Simulation summary

PBEsol with spin–orbit coupling run on ZrSi2-type HfSi2 finished: unscreened plasma frequency = 3.7 eV, RMS Fermi speed = 0.62 ×10⁶ m/s, ω_log = 24 meV, coupling-weighted RMS phonon energy = 30 meV, λ⟨(ħω)²⟩ = 200 meV², phonon energy ħω where cumulative λ(ω) reaches λ/2 = 25 meV [measured: plasma energy = 1.5 eV (Drude parameters from optical data collated by Nava et al.)]